Simulation summary

YHfPd4Al2 [P-6m2] was studied in r²SCAN, where its resistivity ρ at 300 K equals 21.0 micro-ohm cm.
Within GGA-PBEsol, hexagonal CrCoGe [P63/mmc] is found to have a resistivity ρ at 300 K of 48.0 micro-ohm cm.
beta-wolfram was studied in PBEsol + SOC, where its resistivity ρ at 300 K equals 28.0 micro-ohm cm. Experiment gives W (Pm-3n) a resistivity of 200 μΩ cm (β-W (A15), metastable phase stabilised by small amounts of oxygen).
Within r²SCAN, La3V2N6 [I4/mmm] is found to have a resistivity ρ at 300 K of 73.0 micro-ohm cm.
Ti3B4 [Immm] was studied in r²SCAN, where its resistivity ρ at 300 K equals 13.0 micro-ohm cm.
Within r²SCAN, orthorhombic LaAg2 [Imma] is found to have a resistivity ρ at 300 K of 45.0 micro-ohm cm.
Within r²SCAN, hexagonal Cu3Al [P63/mmc] is found to have a resistivity ρ at 300 K of 4.3 micro-ohm cm.
FeB-type hafnium monosilicide was studied in r²SCAN, where its resistivity ρ at 300 K equals 18.0 micro-ohm cm.
tetragonal LaNi2As2 [P4/nmm] was studied in r²SCAN, where its resistivity ρ at 300 K equals 48.0 micro-ohm cm.
Within r²SCAN, MoSi2-type Ti2Zn is found to have a resistivity ρ at 300 K of 46.0 micro-ohm cm.
Within r²SCAN, CaAuSn [Imm2] is found to have a resistivity ρ at 300 K of 35.0 micro-ohm cm.
NiPdAs [P-62m] was studied in r²SCAN, where its resistivity ρ at 300 K equals 39.0 micro-ohm cm.
Co2MnGe [Fm-3m] was studied in GGA-PBEsol, where its resistivity ρ at 300 K equals 11.0 micro-ohm cm. When it is measured, the resistivity is 48 μΩ cm (L21 Heusler, 295 K, four-point contact).
Within r²SCAN, tetragonal Sc2RuIn [P4/mmm] is found to have a resistivity ρ at 300 K of 14.0 micro-ohm cm.
Within r²SCAN, orthorhombic Y2PdCuGa4 [Amm2] is found to have a resistivity ρ at 300 K of 30.0 micro-ohm cm.
Within r²SCAN, orthorhombic Ti3GeN [Cmcm] is found to have a resistivity ρ at 300 K of 31.0 micro-ohm cm.
Within GGA-PBEsol, hexagonal EuAuP [P63/mmc] is found to have a resistivity ρ at 300 K of 49.0 micro-ohm cm.
Within GGA-PBEsol, Fe8N [I4/mmm] is found to have a resistivity ρ at 300 K of 30.0 micro-ohm cm. Experiment gives Fe8N (α''-martensite, bct, I4/mmm) a resistivity of 30 μΩ cm (film).
cubic CuInSn [F-43m] was studied in PBEsol + SOC, where its resistivity ρ at 300 K equals 7.7 micro-ohm cm.
cubic Sc3SnC [Pm-3m] was studied in r²SCAN, where its resistivity ρ at 300 K equals 26.0 micro-ohm cm.
rhombohedral Ti5CN4 [R-3m] was studied in r²SCAN, where its resistivity ρ at 300 K equals 19.0 micro-ohm cm.
hexagonal V2CAs [P63/mmc] was studied in r²SCAN, where its resistivity ρ at 300 K equals 29.0 micro-ohm cm. As measured, V2CAs (P63/mmc) has a resistivity of 64 μΩ cm (211 MAX phase, 300 K).
hexagonal titanium diboride was studied in r²SCAN, where its resistivity ρ at 300 K equals 6.7 micro-ohm cm. Experimentally, it has a resistivity of 9 μΩ cm (298 K, probably sintered sample).
Within r²SCAN, hexagonal LaNiZn [P-62m] is found to have a resistivity ρ at 300 K of 74.0 micro-ohm cm.